First-principles data

Q: What does hybrid DFT (HSE06) give for Na3BSe3 (space group P21/c)?
A: The volume is 24 Å3/atom.

Task: estimate the DFT (r2SCAN) result for TiRu2Ge (space group P63/mmc).
Answer: volume 15 Å3/atom

Q: What does r2SCAN+U give for VO2 (space group Pbca)?
A: The volume is 10 Å3/atom.
When VO2 (P21/c) is measured, the volume is 9.84 Å³/atom (diffraction).

Task: estimate the DFT (r2SCAN) result for CdAlGe3Si3AsS (space group R3m).
Answer: volume 22 Å3/atom

Task: estimate the r2SCAN+rVV10 result for GeSiN2 (space group P3m1).
Answer: volume 13 Å3/atom

Q: What does hybrid DFT (HSE06) give for Mg3Ge2Te6 (space group P-31c)?
A: The volume is 30 Å3/atom.

Q: What does r2SCAN+rVV10 give for ZnSnGe4As2 (space group P-4m2)?
A: The volume is 24 Å3/atom.

Task: estimate the DFT (r2SCAN) result for Pb3In3Zn (space group P4/nmm).
Answer: volume 28 Å3/atom

Task: estimate the DFT (r2SCAN) result for Al7MgCu24S32 (space group P-43m).
Answer: volume 18 Å3/atom

Q: What does DFT (r2SCAN) give for Ta2Cu2TeSe3 (space group P3m1)?
A: The volume is 20 Å3/atom.

Q: What does rev-vdW-DF2 give for Li2PdAg2 (space group R-3m)?
A: The volume is 15 Å3/atom.

Q: What does DFT (r2SCAN) give for CuCo9Cs5As10 (space group P-1)?
A: The volume is 22 Å3/atom.

Task: estimate the HSE06+D3 result for Cu2SbI2 (space group R3m).
Answer: volume 28 Å3/atom

Task: estimate the DFT (r2SCAN) result for BeGa2SnAs4 (space group I-42m).
Answer: volume 23 Å3/atom

Task: estimate the r2SCAN+U result for MnNiBiTlO6 (space group Pc).
Answer: volume 11 Å3/atom

Q: What does DFT (r2SCAN) give for TiZn3Si (space group P4/nmm)?
A: The volume is 14 Å3/atom.

Q: What does DFT (r2SCAN) give for Nd2BeO4 (space group Pna21)?
A: The volume is 12 Å3/atom.

Task: estimate the DFT (r2SCAN) result for Ga4In2O9 (space group P-3c1).
Answer: volume 11 Å3/atom

Task: estimate the r2SCAN+D4 result for hexagonal Sb2Te (space group P-3m1).
Answer: volume 32 Å3/atom

Q: What does hybrid DFT (HSE06) give for CuHg2InS4 (space group I-42m)?
A: The volume is 24 Å3/atom.

Q: What does DFT (r2SCAN) give for Zn2Ca (space group P63/mmc)?
A: The volume is 19 Å3/atom.

Task: estimate the r2SCANh result for Sr2SiC4N8 (space group I-42m).
Answer: volume 14 Å3/atom

Q: What does DFT (r2SCAN) give for Hf3GeN (space group Cmcm)?
A: The volume is 16 Å3/atom.

Q: What does DFT (r2SCAN) give for RuCrV4 (space group Cmmm)?
A: The volume is 13 Å3/atom.

Task: estimate the r2SCAN+U result for Ag7Mg3Co7Pt3Au6O26 (space group R3).
Answer: volume 12 Å3/atom

Task: estimate the r2SCAN+U result for RhAlCu2O4 (space group P-3m1).
Answer: volume 11 Å3/atom

Task: estimate the hybrid DFT (HSE06) result for Be2Ga4Sn2SiO14 (space group P1).
Answer: volume 10 Å3/atom

Task: estimate the DFT (r2SCAN) result for TlTaO2F2 (space group P21/c).
Answer: volume 17 Å3/atom

Q: What does DFT-PBEsol give for RhSn (space group P6/mmm)?
A: The volume is 19 Å3/atom.
Experiment gives RhSn (P213) a volume of 16.90 Å³/atom (diffraction).

Task: estimate the hybrid DFT (HSE06) result for MgCa2SiTe (space group P4/nmm).
Answer: volume 27 Å3/atom

Task: estimate the r2SCAN+rVV10 result for AlCu3Li7Ge4 (space group P-43m).
Answer: volume 14 Å3/atom

Task: estimate the DFT (r2SCAN) result for Al4Cu (space group I4/m).
Answer: volume 15 Å3/atom